{"compound": "2H-WS2", "space_group": "P63/mmc", "system": "sheet, 1 layer", "method": "r2SCAN", "VBM depth below vacuum [eV]": 5.89, "experiment": "WS2 (R3m): ionisation energy 5.74 eV (film, 1 layer)"}
{"compound": "Ga4AlP5", "space_group": "R3m", "method": "HSE06", "computed bandgap [eV]": 2.25}
{"compound": "NbTiC2", "space_group": "R-3m, #166", "system": "(10-10) face, 4.5-Å-thick slab", "method": "PBEsol", "electron work function [eV]": 4.17}
{"compound": "antiperovskite Sr3SnO", "space_group": "Pm-3m", "method": "PBE", "cell parameter a [angstrom]": 5.180, "density [g/cm3]": 4.750, "⟨d_NN⟩ [angstrom]": 2.805, "mean nearest-neighbour (NN) distance of tin for a coordination number of 12 [angstrom]": 3.663, "experiment": "a = 5.138 Å (cubic antiperovskite, X-ray diffraction), density 4.78 g/cm³ (perovskite type)"}
{"compound": "NiFe2", "space_group": "Cmme, #67", "method": "r2SCAN", "magnetic moment [Bohr magnetons per atom]": 1.97}
{"compound": "Al2GaN3", "space_group": "P3m1, #156", "system": "C_N defect (site 2 of 6), doped with 4.17% carbon", "method": "PBE+D3", "remark": "doubtful: the moment doesn't fit the electron count, so bands are partly filled on this k-mesh", "cell spin magnetic moment [μ_B]": 0.516, "maximum local spin moment [μ_B]": 0.100}
{"compound": "AlGaInAs3", "space_group": "Imm2, #44", "system": "(010) face, 10.4-Å-thick slab", "method": "PBE0@PBE", "VBM depth below vacuum [eV]": 5.70}
{"compound": "MnP-type NiSi", "method": "PBE", "formation enthalpy [eV per atom]": -0.51, "experiment": "formation enthalpy -20.5 kcal/mol (298 K, listed as formation energy)"}
{"compound": "Pb4Pt", "space_group": "Ccce, #68", "method": "SevenNet-0 (machine-learned potential)", "volume [Å³ per atom]": 29.2, "experiment": "Pb4Pt (P4/nbm): volume 26.55 Å³/atom (diffraction)"}
{"compound": "SnSb2Te4", "space_group": "R-3m", "system": "sheet, 2 layers", "method": "rev-vdW-DF2", "VBM depth below vacuum [eV]": 4.86}
{"compound": "Sb2Se2Te", "space_group": "R3m, #160", "system": "2D slab, N = 2 layers", "method": "HSE06@PBE", "remark": "doubtful", "VBM depth below vacuum [eV]": 4.61}
{"compound": "In2SeS", "space_group": "Pmn21", "system": "(100) surface, 4.0 Å film", "method": "PBEsol", "VBM depth below vacuum [eV]": 5.47}
{"compound": "Cu", "system": "thin film exposing the (0001) face, approx. thickness 13 Å, Ir instead of the outermost Cu", "method": "SCAN", "D(E) averaged from about 0.2 eV below to about 0.2 eV above E_F [states/eV per atom]": 0.697}
{"compound": "rock-salt SnSe", "space_group": "Fm-3m", "system": "(001) surface, 14.9 Å film", "method": "LDA", "surface energy γ [J/m2]": 0.33}
{"compound": "rutile TiO2", "system": "neutral V_O defect, oxygen-rich, 24 atoms/cell", "method": "LDA", "remark": "doubtful: it includes the strain energy of another functional's geometry", "ΔE_f [eV]": 5.08}
{"compound": "Ti2GeSi3", "space_group": "P2/c, #13", "system": "(001) face, 6.4-Å-thick slab", "method": "PBEsol", "electron work function [eV]": 4.01}
{"compound": "MgAl2H8", "system": "sheet", "method": "PBEsol", "CBM depth below vacuum [eV]": 3.26}
{"compound": "orthorhombic GeS", "space_group": "Pnma, #62", "method": "LDA", "computed bandgap [eV]": 1.04, "experiment": "band gap 1.65 eV (orthorhombic, direct)"}
{"compound": "ferroelectric NbLiO3", "space_group": "R3c, #161", "system": "(11-20) face, 7.7-Å-thick slab", "method": "HSE06@PBE", "computed bandgap [eV]": 4.75, "experiment": "bulk NbLiO3 (R3c): band gap 4.0 eV (approximate value)"}
{"compound": "Al6Sb2PAs3", "space_group": "P31m", "method": "PBEsol", "bulk elastic modulus [GPa]": 67}
{"compound": "Cr2SeTe", "space_group": "P-3m1, #164", "system": "neutral V_Te defect, 32-atom supercell, elemental reference states", "method": "PBE", "ΔE_f [eV]": 2.64}
{"compound": "Pt2LaSi2", "space_group": "I4/mmm, #139", "system": "neutral La_i defect, 25-site supercell", "method": "r2SCAN", "D(E) averaged from about 0.4 eV below to about 0.4 eV above E_F [states/eV per atom]": 0.326}
{"compound": "Zn2PBr", "space_group": "R3m, #160", "method": "PET-OMAD-S+D3(BJ) (machine-learned potential)", "formation enthalpy [eV per atom]": -0.36}
{"compound": "Bi2O2S", "space_group": "I4/mmm, #139", "system": "(101) face, 10.9-Å-thick slab", "method": "MACE-MPA-0 (machine-learned potential)", "surface energy γ [J/m2]": 0.33}
{"compound": "alpha-Fe", "system": "(110) face, 11.8-Å-thick slab", "method": "PBEsol", "⟨d_NN⟩ [angstrom]": 2.403, "height difference between the highest and lowest nuclei in the film [angstrom]": 9.832, "smallest interatomic separation [angstrom]": 2.401}
{"compound": "CuCo", "space_group": "P-6m2, #187", "system": "(11-20) face, 3.7-Å-thick slab", "method": "PBE", "D(E) averaged from about 0.2 eV below to about 0.2 eV above E_F [states/eV per atom]": 1.024, "DOS spin polarization near E_F [%]": -61.33, "maximum local spin moment [μ_B]": 1.947}
{"compound": "Mo", "space_group": "Im-3m", "system": "(110) surface, 13.4 Å film", "method": "PBEsol", "D(E) averaged from about 0.2 eV below to about 0.2 eV above E_F [states/eV per atom]": 0.829}
{"compound": "Mg2Si", "space_group": "Fm-3m", "system": "(110) surface, 4.5 Å film", "method": "HSE06", "CBM depth below vacuum [eV]": 2.95}
{"compound": "CuNi2Co2", "space_group": "Immm, #71", "system": "(001) face, 18.6-Å-thick slab", "method": "PBEsol", "D(E) averaged from about 0.2 eV below to about 0.2 eV above E_F [states/eV per atom]": 1.154, "DOS spin polarization near E_F [%]": -71.21, "maximum local spin moment [μ_B]": 1.852}
{"compound": "hexagonal Pd2As", "method": "PET-MAD-S 1.6 (machine-learned potential)", "formation enthalpy [eV per atom]": -0.36}
{"compound": "rh-In2O3", "system": "(0001) face, 14.6-Å-thick slab", "method": "PBEsol", "VBM depth below vacuum [eV]": 6.42, "experiment": "In2O3 (Ia-3): ionisation energy 8.15 eV"}
{"compound": "black As", "system": "neutral V_As defect, 24-site supercell", "method": "PBE+D3(BJ)", "D(E) averaged from about 0.4 eV below to about 0.4 eV above E_F [states/eV per atom]": 0.221}